DFT results

Crystal & Space group & System & observed & Theory & Remark & Computed electronic band gap [eV] \\
\hline
Ag1 Au1 Sn3 & C2 & uniaxial strain ∥ [100]: +4.5% & - & DFT-PBEsol & - & 0.00 \\
Al1 H1 O2 & Pmn2$_{1}$ & at 5 gigapascals & - & HSE06@PBE & - & 7.89 \\
Nb1 S1 Se1 & R3m & with the lattice vectors of MoSSe & - & DFT-PBE & - & 0.00 \\
Bi4 Ge1 Te7 & P$\bar{3}$m1 & at 4 gigapascals & Bi4 Ge1 Te7 (P-3m1) at ambient pressure: band gap = 0.21 eV (powder, temperature dependence of resistivity in the intrinsic region) & HSE06@PBE & doubtful: the step to a band edge, which was taken from another method's bands, may not hold here & 0.45 \\
Ge1 Sn2 Te3 & P$\bar{3}$m1 & under uniaxial strain of +2.4% in the [1$\bar{1}$00] direction, other dimensions fixed & - & LAK & - & 0.00 \\
S4 Se3 Zn7 & R3m & - & - & hybrid DFT (HSE06) & - & 2.61 \\
Ir1 Ni1 Si2 V2 & R3m & with the lattice vectors of V$_{2}$CoNiSi$_{2}$ & - & DFT-PBE & - & 0.00 \\
α-quartz silicon dioxide & P3$_{2}$21 & +1% (0001) biaxial strain & unstrained SiO2 (quartz, P3121): band gap = 9.0 eV (approximate) & hybrid DFT (HSE06) & - & 7.44 \\